Calculated properties

ordered Na0.5Li2.5Bi (space group P3m1); GGA-PBEsol; lowest zone-center optical phonon frequency (negative if imaginary) 37.39 cm-1
ordered Ta0.5Nb0.5O2 (space group P21/c), +3.6% biaxial strain parallel to (100); SevenNet-l3i5 (machine-learned potential); total energy per atom referenced to zero strain 30.98 meV per atom; average in-plane stress (tensile positive) 11.34 GPa
CuZn4 (space group C2/m), +3% uniaxial strain along [100], other dimensions held; AM05; DOS near EF (about ±0.2 eV) 0.185 states/eV per atom
Sn2AuCu2Ag (space group I4mm); revPBE+D3(BJ); DOS near EF (about ±0.2 eV) 0.337 states/eV per atom
AlAuI4 (space group R-3m); PET-MAD-S 1.6 (machine-learned potential) (remark: doubtful: it includes the strain energy of another functional's geometry); heat of formation -0.4 eV/atom
TaFe3Na2O8 (space group C2/m); PBE+U; theoretical E_CBM − E_VBM over the mesh k-points only (may exceed the true Eg, taken as 0 if below 0.1 eV) 1.97 eV
zirconium(IV) selenide, 2D slab; GGA-PBE; lowest zone-center optical phonon frequency (negative if imaginary) 97.50 cm-1
FeSi2 (space group P4/mmm); GGA-PBE; length of lattice vector a 2.703 angstrom; c-axis length 5.139 angstrom; density ρ 4.953 g/cc; mean nearest-neighbor separation 2.349 angstrom [expt.: a = 2.69 Å (ζ, tP3), density 4.75 g/cm³ (tetragonal)]
HgTe (space group P3221); PET-MAD-S 1.6+D3(BJ) (machine-learned potential); bulk modulus B 20 GPa [expt.: HgTe (zincblende, F-43m): bulk modulus 42.3 GPa]
rocksalt sodium hydride, -2.25% biaxial strain parallel to (001); GGA-PBEsol; lowest zone-center optical phonon frequency (negative if imaginary) 460.8 cm-1; relative permittivity εr (electronic contribution, averaged over directions) 3.264; zero-frequency electronic refractive index (directional average) 1.807; ne − no 0.019 [expt.: unstrained NaH (B1, Fm-3m): refractive index 1.47 (at 589 nm)]
ordered Ga1.5Al0.5O3 (space group Cm), uniaxial strain ∥ [001]: +2%; GGA-PBEsol; maximum first-shell Ga–neighbour separation r_max 2.075 angstrom; mean strain normal to the load axis -0.685 %
B2 ZnLa, -3% biaxial strain parallel to (111); PET-OMAD-S (machine-learned potential); atomic volume 24 Å^3/atom [expt.: unstrained ZnLa (Pm-3m): volume 26.37 Å³/atom (diffraction)]
CuVI2H (space group P2/m); r²SCAN (remark: doubtful: differences from other cells or methods may come from unequal k-meshes, smearings or other settings); maximum spin magnetic moment on a single atom 1.891 Bohr magnetons
ordered Ge0.25Si0.75 (space group P3m1), +1.2% biaxial strain parallel to (0001); GGA-PBE; lowest zone-center optical phonon frequency (negative if imaginary) 87.46 cm-1
GaCuAsCl (space group I212121); GGA-PBE; atomic volume 23 Å^3/atom
Al6AsP2Sb3 (space group Cm), +1.6% uniaxial strain along [001]; PBE+D3(BJ) (remark: doubtful: it includes the strain energy of another functional's geometry); total energy per atom referenced to zero strain 4.546 meV per atom
PbGe2S3 (space group Immm); MACE-MPA-0 (machine-learned potential) (remark: without LO-TO splitting); highest Γ-point phonon frequency 209 cm-1
face-centered cubic molybdenum; GGA-PBE; DOS near EF (about ±0.2 eV) 1.250 states/eV per atom; Fermi velocity averaged over the Fermi surface 5.503 10⁵ m/s
AgLi2Sb (space group Cmcm), +2.4% biaxial strain parallel to (001); GGA-PBE; maximum first-shell Sb–neighbour separation r_max 3.127 angstrom; (001) out-of-plane strain -1.113 %
Mg2HgS2Se (space group P3m1); LDA; hole effective mass (harmonic mean over directions) 0.248 mₑ
V2S3Se (space group P-3m1); PET-OMat-S (machine-learned potential) (remark: doubtful: it includes the strain energy of another functional's geometry); total energy with respect to the P3m1-ordered phase 0.461 meV per atom
In2NSb (space group P-4m2); PBE+D3(BJ); lowest zone-center optical phonon frequency (negative if imaginary) 49.50 cm-1
Ga2AlPAs2 (space group I-4m2); GGA-PBEsol (remark: without LO-TO splitting); highest Γ-point phonon frequency 387 cm-1
K2TaAsO6 (space group Fm-3m); GGA-PBEsol; average electron effective mass 0.35 mₑ